Computed values

formula  space group  case  observed  functional  remark  ionization potential [eV]
SnSiGe2  I-42d  (110) surface, 6.3 Å film, hydrogen-capped  -  HSE06@PBE  -  4.99
ordered GeSe₀.₅Te₀.₅  P2₁/m  sheet, 1 layer  -  rev-vdW-DF2  -  4.48
cesium gallium selenide CsGaSe₃  P2₁/c  (010)-oriented surface, 6.4 Å film  -  PBE0@PBE  -  5.35
InAlPAs (11-20) surface  R3m  8.1 Å film  -  WC  -  5.29
tantalum iridium telluride TaIrTe₄  -  substitutional niobium on the tantalum site (NbTa) in a sheet, 16.7% Nb  -  DFT (r2SCAN)  -  4.57
wurtzite Si₀.₅Ge₀.₅ (11-20) surface  -  11.9 Å film, hydrogen-capped  -  DFT (PBEsol)  -  4.48
orpiment (As2S3)  P21/c  sheet, 1 layer  -  r²SCAN+D3(BJ)  -  6.14
β-Sn3N4  P63/m  (0001) surface, 6.9 Å film  Sn3N4 (Fd-3m): ionisation energy 5.9 eV (film)  hybrid DFT (HSE06)  -  5.85
ordered Ge₀.₂₅Si₀.₇₅ (11-20) surface  R3m  11.6 Å film, hydrogen-capped  -  HSE06@PBE  -  4.90
GeSb2STe3  R3m  sheet, 1 layer  -  r²SCAN+rVV10  doubtful  4.45
TiGeO4  Cmmm  (100) surface, 6.4 Å film  -  B3LYP  -  9.15
HfSiC₂ (11-20) surface  R3m  8.3 Å film  -  DFT (PBE)  -  3.75
indium aluminum gallium selenide In₂AlGaSe₄  -  sheet  -  rSCAN  doubtful  6.23
wurtzite ZnS  P63mc  (10-10) surface, 6.7 Å film  ZnS (phase not stated): ionisation energy 7.5 eV (photothreshold)  DFT-LDA  -  6.33
MgCd₃Se₂Te₂ (11-20) surface  P3m1  11.3 Å film  -  DFT (PBEsol)  -  5.50
Ga2SeS  P3m1  sheet, 1 layer  -  PBE+D3(BJ)  doubtful  6.21